{"compound": "NiSe", "space_group": "P42/mmc", "method": "PET-MAD-S 1.6 (machine-learned potential)", "volume [Å³/atom]": 18.0, "observed": "NiSe (P63/mmc): volume = 15.55 Å³/atom (diffraction)"}
{"compound": "LiCsTeO4", "space_group": "#216", "method": "AM05", "remark": "without LO-TO splitting", "highest zone-center phonon [cm-1]": 837}
{"compound": "Sc3Se2S2", "space_group": "C2/m", "system": "+3% biaxial strain in the (001) plane, other dimensions held", "method": "PBEsol", "calculated band gap [eV]": 0.00}
{"compound": "Sn5GeSi3C3", "space_group": "#157", "method": "HSE06", "formation energy [eV/atom]": 0.78}
{"compound": "GaAlCdSe2Te2", "space_group": "#5", "method": "PBEsol", "formation energy [eV/atom]": -0.51}
{"compound": "orthorhombic SiS2", "space_group": "#72", "system": "under uniaxial strain of +1.5% in the [100] direction", "method": "optPBE-vdW", "energy relative to the unstrained cell [meV/atom]": 0.064, "uniaxial stress, positive in tension [GPa]": 0.092}
{"compound": "Ru7Mo", "space_group": "#42", "method": "PBEsol", "bulk modulus [GPa]": 338}
{"compound": "Cu2PdNi5", "space_group": "#139", "method": "r2SCAN", "density [g/cm³]": 9.642, "mean distance to the nearest neighbour [Å]": 2.515, "lattice constant a [Å]": 5.030, "lattice constant c [Å]": 7.174, "mean distance from the Ni site to its 12 nearest neighbours [Å]": 2.522}